First-principles data

Task: estimate the revTPSS result for the Al4 As2 P1 Sb1(11-20) surface [#160] (d$_{slab}$ = 6.1 Å).
Answer: ionization potential 5.18 eV

Q: What does PBE give for a neutral Sc vacancy (site 3 of 4) in Sc5Al3N8 [Cmm2] (32-atom cell) (remark: doubtful: the moment doesn't fit the electron count, so bands are partly filled on this k-mesh)?
A: The net spin moment of the cell is 1.505 μB and the largest spin moment on one atom is 0.285 μB.

Q: What does HSE06 give for the (001) surface of CdCl2 [Pnnm] (7.8 Å film)?
A: The computed band gap is 4.11 eV.
Measurements on bulk CdCl2 (R-3m) find a band gap of 6.4 eV (single crystal, near-normal-incidence reflectance).

Task: estimate the PBE result for the ordered Ge$_{0.5}$Si$_{0.5}$O$_{2}$(010) surface [#65] (d$_{slab}$ = 9.3 Å).
Answer: ionization potential 7.53 eV

Q: What does LDA give for a sheet of arsenic(III) selenide?
A: The ionization potential is 5.29 eV.

Task: estimate the PBE result for the (001) surface of Li2MnCoAs2 [P-4m2] (6.2 Å film) (remark: doubtful).
Answer: density of states within about 0.2 eV of the Fermi level 0.543 states/eV per atom, spin polarisation near the Fermi level -6.75 % and largest spin moment on one atom 2.450 μB

Q: What does LDA give for the (110) surface of LaNiSi [I41md] (5.8 Å film)?
A: The mean distance to the nearest neighbour is 2.438 Å, the distance between the film's outermost nuclei is 4.211 Å and the shortest distance between two atoms is 2.196 Å.

Task: estimate the HSE06@PBE result for the WZ indium(III) phosphide(11-20) surface (d$_{slab}$ = 14.7 Å).
Answer: electron affinity 3.98 eV
As measured, InP (zinc blende, F-43m) has an electron affinity of 4.38 eV (300 K).

Q: What does PBEsol give for the zinc blende cadmium(II) sulfide(110) surface (d$_{slab}$ = 18.6 Å)?
A: The mean distance to the nearest neighbour is 2.499 Å, the distance between the film's outermost nuclei is 16.85 Å and the shortest distance between two atoms is 2.452 Å.

Q: What does PBEsol give for Bi2 Li9 Sb1 [#71]?
A: The volume is 17.9 Å³ per atom.

Q: What does LDA give for AlB2-type titanium diboride [#191]?
A: The density of states within about 0.4 eV of the Fermi level is 0.130 states/eV per atom.

Task: estimate the PBEsol result for LiY3S3Te2 [P-62m].
Answer: energy of formation -1.30 eV per atom

Task: estimate the PBE+D3(BJ) result for a sheet of β-GaSe [P63/mmc] (1 layer).
Answer: electron affinity 3.79 eV
As measured, GaSe (phase not stated) has an electron affinity of 3.35 eV.

Q: What does PBEsol give for the theta-aluminium oxide(100) surface (d$_{slab}$ = 11.5 Å)?
A: The ionization potential is 6.97 eV.

Q: What does PBE give for ordered Sn$_{0.125}$Ge$_{0.625}$Si$_{0.25}$ [#156]?
A: The lattice constant a is 4.099 Å and the lattice constant c is 13.44 Å.

Q: What does SCAN give for a (001) film of lead(II) selenide (approx. thickness 9 Å, Sn instead of the outermost Pb)?
A: The ionization potential is 4.32 eV.

Task: estimate the revPBE+D3(BJ) result for the (010) surface of BeZn2S2Se [Imm2] (5.6 Å film).
Answer: ionization potential 5.54 eV

Task: estimate the HSE06 result for the Al1 As1 In1 P1(11-20) surface [#160] (d$_{slab}$ = 8.1 Å).
Answer: computed smallest direct gap 2.405 eV

Q: What does PET-OMat-S (machine-learned potential) give for a neutral Co vacancy defect in Co1 Pd1 [#166] (32-site supercell, μ_Pd at the Pd-rich limit)?
A: The defect formation energy is 1.27 eV.

Task: estimate the r²SCAN result for a sheet of Ga2TeSe [P3m1] (2 layers) (remark: doubtful).
Answer: ionization potential 5.71 eV

Task: estimate the PBE result for As1 Cd2 Cl1 [#156] (remark: doubtful).
Answer: shear modulus (Hill average) 5.03 GPa, Young's modulus (Hill average) 14.14 GPa, elastic constant C11 49.26 GPa, elastic constant C12 43.10 GPa, elastic constant C13 12.23 GPa and elastic constant C33 24.56 GPa

Q: What does AM05 give for Ba2 F2 Mn2 O1 Se2 [#139]?
A: The largest spin moment on one atom is 4.314 μB.

Task: estimate the PBEsol result for B1 Ca2 Si3 [#155].
Answer: density of states within about 0.4 eV of the Fermi level 0.283 states/eV per atom

Task: estimate the r²SCAN result for ordered Ta$_{0.25}$Nb$_{0.75}$C [#221].
Answer: highest zone-centre vibration of the computed cell 587.0 cm⁻¹ and energy of mixing from TaC and NbC in the Fm-3m structure -2.004 meV/atom

Task: estimate the RPBE result for As1 Fe1 Sb1 [#31].
Answer: computed gap between filled and empty levels 0.000 eV

Task: estimate the HSE06@PBE result for Pt on the Pd site in palladium ditelluride [#205] (substitution level 1/8) (remark: doubtful).
Answer: computed gap between filled and empty levels 0.074 eV

Task: estimate the PBE result for a neutral Al vacancy (site 1 of 2) in Al3Sn [I4/mmm] (32-atom cell, Al-rich) (remark: doubtful: it includes the strain energy of another functional's geometry).
Answer: defect formation energy -0.39 eV

Task: estimate the LDA result for the (11-20) surface of CuPt-ordered In2AsSb [R3m] (8.8 Å film).
Answer: surface energy 0.53 J/m²

Task: estimate the WC result for MgZnO2 [R-3m].
Answer: computed widest gap near the Fermi level 2.408 eV and computed gap between filled and empty levels 2.408 eV
When MgZnO2 (alloy, P63mc) is measured, the band gap is 4.5 eV (film).

Task: estimate the rigid-ion Morse (force field) result for cubic SrSnO3 [Pm-3m].
Answer: volume 13.5 Å³ per atom
When SrSnO3 (Pnma) is measured, the volume is 13.07 Å³/atom (diffraction).

Q: What does LDA give for a sheet of ZrTe2 [P-3m1] (3 layers)?
A: The work function is 5.14 eV.

Task: estimate the r²SCAN result for the indium gallium zinc oxide(11-20) surface [#160] (d$_{slab}$ = 6.7 Å).
Answer: ionization potential 6.51 eV